First-principles data

TM predicts that ZrCdNAs (R-3m, #166) has a calculated band gap of 0.00 eV.
DFT (PBEsol) predicts that InAg₂Bi (Pmmn, #59) has a formation energy of 0.05 eV per atom.
DFT (PBEsol) predicts that V₄NbB₄ (I4/m, #87) has a lowest optical phonon at the zone centre (negative if imaginary) of 145.1 cm⁻¹.
WC gives ordered Sc₀.₅Al₀.₅N (R-3m, #166) (+3% (0001) biaxial strain, out-of-plane dimension fixed) a calculated band gap of 0.48 eV.
rVV10 gives ordered W₀.₂₅Mo₀.₇₅Se₂ (P-6m2, #187) (uniaxial strain ε = -1.5% along [11-20]) a volume of 21.2 Å³ per atom.
In experiments on unstrained CaMn2P2 (P-3m1), the ordered moment is 4.2 μB (single crystal, for Mn, 6 K, single-crystal neutron diffraction). DFT (PBEsol) gives CaMn₂P₂ (P-3m1, #164) (uniaxial strain ε = -0.75% along [0001]) a density of states within about 0.2 eV of the Fermi level of 0.672 states/eV per atom, a spin polarisation near the Fermi level of 11.75 %, a largest spin moment on one atom of 1.644 μB, an energy relative to the unstrained cell of 0.476 meV/atom and a uniaxial stress, positive in tension of -1.223 GPa.
DFT (PBEsol) gives ordered BaSn₀.₅Ge₀.₅ (Amm2, #38) a volume of 34.9 Å³ per atom.
DFT (PBEsol) gives ordered Al₀.₂₅In₀.₇₅O (Amm2, #38) (remark: doubtful) a hole mass (harmonic mean over directions) of 0.305 m_e.